Task: estimate the r²SCAN+rVV10 result for a 2D form of monoclinic Ge<sub>2</sub>SnF<sub>8</sub> [C2/m] (1L nanosheet).
Answer: harmonic average of the effective mass of holes over crystal directions 2.551 m_e

Q: What does r2SCAN give for tetragonal Hf<sub>4</sub>Ni<sub>4</sub>Al<sub>2</sub>SbAs [I-4] (remark: doubtful)?
A: The harmonic average of the effective mass of holes over crystal directions is 0.900 m_e.

Task: estimate the r2SCAN result for orthorhombic Ag<sub>2</sub>Al<sub>6</sub>AsP<sub>3</sub>Te<sub>4</sub> [Fmm2].
Answer: harmonic average of the effective mass of holes over crystal directions 0.655 m_e and AgAl<sub>3</sub>As<sub>2</sub>Te<sub>2</sub>–AgAl<sub>3</sub>P<sub>2</sub>Te<sub>2</sub> mixing energy (P-4m2 endmembers as reference) 0.845 meV/atom

Q: What does PBEsol give for orthorhombic Cs<sub>2</sub>KLi<sub>3</sub>Se<sub>3</sub>O<sub>12</sub> [Imm2] (remark: doubtful)?
A: The harmonic average of the effective mass of holes over crystal directions is 2.471 m_e.

Task: estimate the r2SCAN result for rhombohedral Ca<sub>6</sub>SiGeN<sub>6</sub> [R3].
Answer: harmonic average of the effective mass of holes over crystal directions 1.138 m_e, Hill shear modulus 58.30 GPa, Young's modulus (Voigt–Reuss–Hill average) 142.9 GPa, Ca<sub>3</sub>GeN<sub>3</sub>–Ca<sub>3</sub>SiN<sub>3</sub> mixing energy (R-3 endmembers as reference) -6.635 meV/atom, VRH Poisson's ratio 0.225 and polycrystalline longitudinal elastic wave velocity v<sub>l</sub> 7.183 km s⁻¹

Q: What does r²SCAN+rVV10 give for monoclinic Hf<sub>3</sub>Zr<sub>2</sub>S<sub>2</sub>Se<sub>8</sub> [Cm]?
A: The harmonic average of the effective mass of holes over crystal directions is 0.285 m_e.

Task: estimate the PBEsol result for monoclinic Cs<sub>4</sub>Sb<sub>2</sub>O<sub>5</sub> [Cm] (remark: doubtful).
Answer: harmonic average of the effective mass of holes over crystal directions 2.042 m_e

Q: What does TASK give for NaAcPb2Se2S2 [Imm2]?
A: The harmonic average of the effective mass of holes over crystal directions is 0.333 m_e.

Experimentally, FeVO4 (P-1) has an ordered moment of 4.51 μB (for Fe, the largest of three sites, along the ellipse's major axis, at 2 K, by neutron diffraction).
Task: estimate the PBEsol+U result for wolframite-type FeVO4 [P2/c] (remark: not the ground state).
Answer: harmonic average of the effective mass of holes over crystal directions 0.844 m_e and maximum local spin moment 4.195 Bohr magnetons

Task: estimate the TASK result for monoclinic Sr<sub>3</sub>Ca<sub>3</sub>HfO<sub>8</sub> [C2/m] (remark: doubtful).
Answer: harmonic average of the effective mass of holes over crystal directions 1.213 m_e

Q: What does r²SCAN+D3(BJ) give for orthorhombic C<sub>2</sub>N<sub>2</sub>H<sub>5</sub>Cl [Cmc2<sub>1</sub>] (remark: doubtful)?
A: The harmonic average of the effective mass of holes over crystal directions is 5.546 m_e.

Q: What does MVS give for tetragonal LuBiO<sub>4</sub> [I4<sub>1</sub>/a] (remark: doubtful)?
A: The harmonic average of the effective mass of holes over crystal directions is 1.761 m_e.